{"compound": "Ga5YN6", "space_group": "P3m1, #156", "method": "DFT (LDA)", "theoretical minimum vertical band gap [eV]": 1.597}
{"compound": "SnCSi2O8", "space_group": "C2, #5", "system": "+3% biaxial strain in the (010) plane, other dimensions held", "method": "HSE06@PBE", "theoretical minimum vertical band gap [eV]": 4.723}
{"compound": "InGa3N4", "space_group": "P3m1", "system": "+1% biaxial strain in the (0001) plane, other dimensions held", "method": "PBE0@PBE", "theoretical minimum vertical band gap [eV]": 2.212, "experimental value": "In0.25Ga0.75N (alloy, wurtzite, P63mc): band gap = 2.71 eV (film, spectroscopic ellipsometry)"}
{"compound": "α-LiAlO2", "system": "+1% biaxial strain in the (11-20) plane", "method": "DFT-PBE", "theoretical minimum vertical band gap [eV]": 6.747}
{"compound": "2H-LiNbS2", "space_group": "P63/mmc", "method": "HSE06@PBE", "theoretical minimum vertical band gap [eV]": 2.033}
{"compound": "ZrSSe", "space_group": "P3m1, #156", "method": "GW (G0W0 from PBE)", "theoretical minimum vertical band gap [eV]": 2.026}
{"compound": "ordered W0.5Mo0.5Te2", "space_group": "Cm, #8", "system": "at 3 GPa", "method": "GW (G0W0 from PBE)", "theoretical minimum vertical band gap [eV]": 1.138}
{"compound": "Si2N2O", "space_group": "Cmc21, #36", "system": "+1% uniaxial strain along [001]", "method": "HSE06@PBE", "theoretical minimum vertical band gap [eV]": 6.433}
{"compound": "SrPbTiSnO6", "space_group": "Pmmm", "method": "DFT-HSE06", "theoretical minimum vertical band gap [eV]": 4.074}
{"compound": "ordered Sr0.5Ca0.5Hf0.5Ti0.5O3", "space_group": "I-4, #82", "method": "DFT-PBE", "theoretical minimum vertical band gap [eV]": 2.975}
{"compound": "rutile FeF2", "system": "+1% biaxial strain in the (001) plane", "method": "DFT-PBE", "remark": "doubtful: it relaxed to a cell whose proportions differ from the given one's by over 8%", "theoretical minimum vertical band gap [eV]": 0.349}
{"compound": "LiOH", "space_group": "P4/nmm, #129", "system": "+0.75% uniaxial strain along [100]", "method": "GW (G0W0 from PBE)", "theoretical minimum vertical band gap [eV]": 7.472}
{"compound": "pyrite-type ZnSe2", "method": "HSE06@PBE", "theoretical minimum vertical band gap [eV]": 1.792}
{"compound": "lonsdaleite (C)", "space_group": "P63/mmc, #194", "system": "-4.5% biaxial strain in the (10-10) plane", "method": "GW (G0W0 from LDA)", "theoretical minimum vertical band gap [eV]": 5.709, "experimental value": "unstrained C (diamond, Fd-3m): smallest direct gap = 7.3 eV (Γ25'v to Γ15c)"}
{"compound": "6H-ZnS", "space_group": "P63mc, #186", "system": "-1.5% biaxial strain in the (0001) plane", "method": "HSE06@PBE", "theoretical minimum vertical band gap [eV]": 3.235, "experimental value": "unstrained ZnS (6H, P63mc): band gap = 3.84 eV"}
{"compound": "LuCuNI", "space_group": "P3m1, #156", "method": "GW (G0W0 from PBE)", "remark": "doubtful", "theoretical minimum vertical band gap [eV]": 1.583}
{"compound": "YSc4In2N7", "space_group": "Cm", "system": "+2.4% uniaxial strain along [010]", "method": "DFT (LDA)", "theoretical minimum vertical band gap [eV]": 0.797}
{"compound": "Li2TaSbO6", "space_group": "R-3, #148", "method": "DFT (LDA)", "theoretical minimum vertical band gap [eV]": 3.397}
{"compound": "Al5P3As2", "space_group": "R3m", "method": "HSEsol", "theoretical minimum vertical band gap [eV]": 2.868}
{"compound": "Rb2AuAlF6", "space_group": "Fm-3m, #225", "method": "revPBE+D3(BJ)", "theoretical minimum vertical band gap [eV]": 1.433}
{"compound": "zinc-blende GaAs", "space_group": "F-43m", "method": "GW (G0W0 from PBE)", "theoretical minimum vertical band gap [eV]": 0.954, "experimental value": "band gap = 1.35 eV (cubic)"}
{"compound": "BaSc2ZrO6", "space_group": "R32", "method": "HSE03", "theoretical minimum vertical band gap [eV]": 4.279}
{"compound": "wurtzite AlN", "space_group": "P63mc", "method": "GW (G0W0 from PBE)", "theoretical minimum vertical band gap [eV]": 5.785, "experimental value": "band gap = 6.28 eV"}
{"compound": "GaAlO3", "space_group": "R3c", "method": "PBE0@PBE", "theoretical minimum vertical band gap [eV]": 6.495, "experimental value": "GaAlO3 (alloy, R-3c): band gap = 6.45 eV (film, XPS energy-loss onset)"}
{"compound": "boehmite (HAlO2)", "space_group": "Cmc21, #36", "system": "-0.8% biaxial strain in the (010) plane", "method": "HSE06@PBE", "theoretical minimum vertical band gap [eV]": 7.262}
{"compound": "rock-salt TlBr", "space_group": "Fm-3m", "system": "+1.2% uniaxial strain along [001]", "method": "HSE06@PBE", "theoretical minimum vertical band gap [eV]": 2.541, "experimental value": "unstrained TlBr (CsCl structure, Pm-3m): smallest direct gap = 3.02 eV (4.2 K, X6+ to X6-)"}
{"compound": "ordered K0.5Li0.5NbO3", "space_group": "R3, #146", "system": "on the lattice of LiAgNb2O6", "method": "DFT-PBEsol", "theoretical minimum vertical band gap [eV]": 3.690}
{"compound": "CaGa2As2", "space_group": "P21/c", "system": "on the lattice of BaGa2As2", "method": "PBE0@PBE", "theoretical minimum vertical band gap [eV]": 2.239}
{"compound": "TiO2", "space_group": "Fd-3m, #227", "method": "PBE0", "theoretical minimum vertical band gap [eV]": 5.686, "experimental value": "TiO2 (anatase, I41/amd): smallest direct gap = 3.5 eV"}
{"compound": "Pb3TiO5", "space_group": "I4/mcm, #140", "method": "DFT-HSE06", "theoretical minimum vertical band gap [eV]": 2.655}
{"compound": "PbZr3O4F6", "space_group": "Fm-3m, #225", "method": "DFT-PBEsol", "theoretical minimum vertical band gap [eV]": 3.461}
{"compound": "RbBr2Cl", "space_group": "P4/mmm", "method": "DFT-PBE", "theoretical minimum vertical band gap [eV]": 1.618}